Computed values

Task: estimate the r²SCAN+D3(BJ)-ATM result for MgGa2HfO6 [R3] (+2.4% uniaxial strain along [11-20], other dimensions held).
Answer: mean electronic relative permittivity 3.977 and long-wavelength refractive index (mean over directions) 1.994

Q: What does SevenNet-l3i5 (machine-learned potential) give for Al2 Ba1 O4 [I4<sub>1</sub>/a]?
A: The volume is 13.7 Å³/atom.
Experimentally, Al2 Ba1 O4 (P6322) has a volume of 14.82 Å³/atom (diffraction).

Task: estimate the HSEsol result for C1 Si5 [P3m1] (4 GPa).
Answer: volume 15.9 Å³/atom

Task: estimate the HSE06 hybrid DFT result for Al2 Ca1 Zn2 [I4/mmm].
Answer: calculated band gap 0.00 eV

Task: estimate the TASK result for SbScSe2Te [Cm].
Answer: calculated band gap 1.21 eV

Task: estimate the MGGAC result for Al2AsSbO8 [Cmmm].
Answer: electron effective mass 0.34 m_e

Task: estimate the LAK result for B2 Cr3 V1 [Fmm2].
Answer: density of states within about 0.4 eV of the Fermi level 0.673 states/eV per atom

Task: estimate the HISS+SOC result for As3 Ga2 In2 P1 [P3m1].
Answer: volume 24.5 Å³/atom

Task: estimate the HSE06 hybrid DFT result for As1 Rh2 Si1 Sr1 [I4mm].
Answer: calculated band gap 0.00 eV

Task: estimate the DFT (PBEsol) result for Al1 La2 Pt1 [Amm2].
Answer: volume 25.9 Å³/atom

Q: What does evGW0@PBEsol give for Ba1 F1 Sc1 Si1 [P4/nmm] (-0.75% biaxial strain parallel to (100))?
A: The calculated smallest direct gap is 1.820 eV.

Q: What does AM05 give for Cd1 Hg1 S5 Zn3 [Imm2] (lattice parameters set to CdHgZn<sub>3</sub>Se<sub>5</sub> values)?
A: The calculated smallest direct gap is 0.705 eV.

Q: What does HSE06 hybrid DFT give for CoPt2Cu [Pmmm]?
A: The magnetic moment is 0.68 μB/atom.

Task: estimate the TASK result for C4 Si3 Ti1 [P-4m2].
Answer: hole mass (harmonic mean over directions) 0.555 m_e

Q: What does HSEsol give for NaTaAs2 [I-42d]?
A: The calculated smallest direct gap is 1.390 eV.

Q: What does DFT-LDA give for InScAl3N5 [R3m] (-2.4% uniaxial strain along [0001])?
A: The volume is 11.7 Å³/atom.